First-principles data

compound	symmetry	case	method	remark	result	observed
Mn5C2	C2/c	-1.5% biaxial strain in the (001) plane	PBEsol	-	cell parameter a 11.27 Å; cell length b 4.370 Å; cell parameter along the c axis 4.946 Å; crystal density 8.211 g/cm³; average nearest-neighbor distance ⟨dNN⟩ 1.948 Å; minimum first-shell coordination distance d_min of C 1.939 Å	Mn5C2 (C2/c): a = 11.672, b = 4.586, c = 5.097 Å (298 K, neutron powder diffraction, on the paper's own axes); unstrained Mn5C2 (C2/c): density = 7.36 g/cm³ (X-ray)
LiTl₂InF₆	Fm3̄m	-	PET-OMAD-S (machine-learned potential)	-	V/N 14.7 Å^3/atom	-
Er3Mn4Al4	Immm	-	PBE	-	V/N 18.2 Å^3/atom	-
TiWO₄	I4̄m2	cell parameters taken from NbWO₄	MS2	-	electronic DOS in a window of about ±0.2 eV centered on the Fermi energy 0.384 states/eV per atom	-
ZrGeSi₂O₈	C2/m	-	PBEsol	-	incompressibility 253 GPa	-
SnGeTe₂	-	2D form, both in-plane lattice constants changed by +2%	PBEsol	without LO-TO splitting	highest phonon wavenumber at q = 0 (without LO–TO splitting) 187 cm^-1	-
Ba2SnPbO6	I4/m	-	SevenNet-l3i5 (machine-learned potential)	-	elastic stiffness constant C11 204.8 GPa; elastic stiffness constant C12 75.60 GPa; elastic stiffness constant C13 80.95 GPa; elastic stiffness constant C33 218.1 GPa; elastic stiffness constant C44 -135.0 GPa	-
Al₂NP	R3m	uniaxially strained by -1% along [11̄00]	MACE-MPA-0 (machine-learned potential)	-	V/N 15.1 Å^3/atom	-
MnPtTe₂	P3̄m1	uniaxially strained by -1.5% along [112̄0]	PBE	-	average strain perpendicular to the loading direction 1.209 %	-
CaCd2S3	Cmmm	-	PET-OMat-S (machine-learned potential)	without LO-TO splitting	highest phonon wavenumber at q = 0 (without LO–TO splitting) 311 cm^-1	-
MgScS₂I	I4̄m2	-	PBE	-	enthalpy of formation -1.35 eV per atom	-
Ru₁₁Pt	Pmm2	uniaxially strained by +0.75% along [100]	GFN1-xTB (tight binding)	-	V/N 14.5 Å^3/atom	-
WReS₄	-	2D form	PBEsol	-	WF 5.34 eV	-
BaCrSb₂	I4/mmm	-	PBEsol	-	V/N 28.8 Å^3/atom	-
Pb₂GeSn	P3m1	-	PBE	-	enthalpy of formation 0.26 eV per atom	-
ZrSSe	-	2D form, cell parameters taken from SnSSe	HSE03	-	electron affinity 5.01 eV	-